Simulation summary

compound; symmetry; case; experimental value; theory; remark; result
Ta2CS; Amm2, no. 38; -; -; PBEsol; -; average volume per atom 14.2 Å³ per atom
SnInNb6; Pm-3, no. 200; -; -; PBE; -; average DOS within approximately ±0.2 eV of the Fermi level 1.464 states/eV per atom
CoCs2SiO4; Cmc2_1, no. 36; -; a = 5.825, b = 12.433, c = 8.157 Å (diffraction, on the paper's own axes); PBE+U; -; "lattice constant a 5.885 Å; unit-cell parameter b 12.84 Å; unit-cell edge length c 8.230 Å"
CrB-type CaSi; Cmcm, no. 63; at 6 GPa; -; r2SCAN; doubtful; Fermi velocity averaged over the Fermi surface 3.677 10⁵ m/s
β′-RuTa; -; (001) in-plane biaxial strain of +2%; -; PBEsol; -; calculated band-gap energy 0.00 eV
AgCu3Cl4; P-43m, no. 215; -; -; GFN1-xTB (tight binding); -; wavenumber of the lowest-lying optical phonon at the Brillouin zone centre (negative if imaginary) 58.87 cm^-1
AlZnCuP2; Pmmm, no. 47; fixed CuZnAlAs2 cell; -; r2SCAN; -; density of states at the Fermi level 0.435 states/eV per atom
Co3Ni2Si10; Immm; -; -; SevenNet-l3i5 (machine-learned potential); -; "G_H 37.52 GPa; polycrystalline Young's modulus (Hill) 105.2 GPa; Voigt-Reuss-Hill Poisson ratio ν_VRH 0.403; polycrystalline longitudinal sound velocity 6.830 km s⁻¹; transverse sound velocity v_t of the polycrystalline aggregate 2.759 km s⁻¹; Debye temperature from elastic wave velocities 396.5 K"